crystal  space group  functional  result  observed
C₃H₅N₃O₈  Cmc2₁, No. 36  revPBE0  calculated band gap 6.42 eV  -
A15 niobium  -  rev-vdW-DF2  mean atomic volume 18.2 Å³/atom  Nb (Im-3m): volume = 17.98 Å³/atom (diffraction)